Calculated properties

## SnCo₄P in P6̄m2, no. 187, at 16 GPa
PBE results
length of lattice vector a: 3.972 Å
c-axis length: 4.964 Å
D_calc: 9.439 g cm⁻³
average nearest-neighbor distance ⟨dNN⟩: 2.315 Å
shortest Sn–X distance (X in the first shell): 2.293 Å
longest Sn bond length in the first coordination shell: 2.637 Å

## Al₂PSb in R3̄m, no. 166
revPBE+D3(BJ) results
lowest optical phonon frequency at Γ (imaginary shown as negative): 124.7 cm⁻¹

## tungsten(IV) sulfide (WS₂) in P6₃/mmc, no. 194, ε_biax = -2% in the (0001) plane
PET-OMat-S+D3(BJ) (machine-learned potential) results
mean atomic volume: 17.1 Å3/atom
observed: unstrained WS2 (P63/mmc): volume 17.68 Å³/atom (diffraction)

## WVN₂ in Pmm2, no. 25, at 5 GPa
PBEsol results
mean atomic volume: 9.2 Å3/atom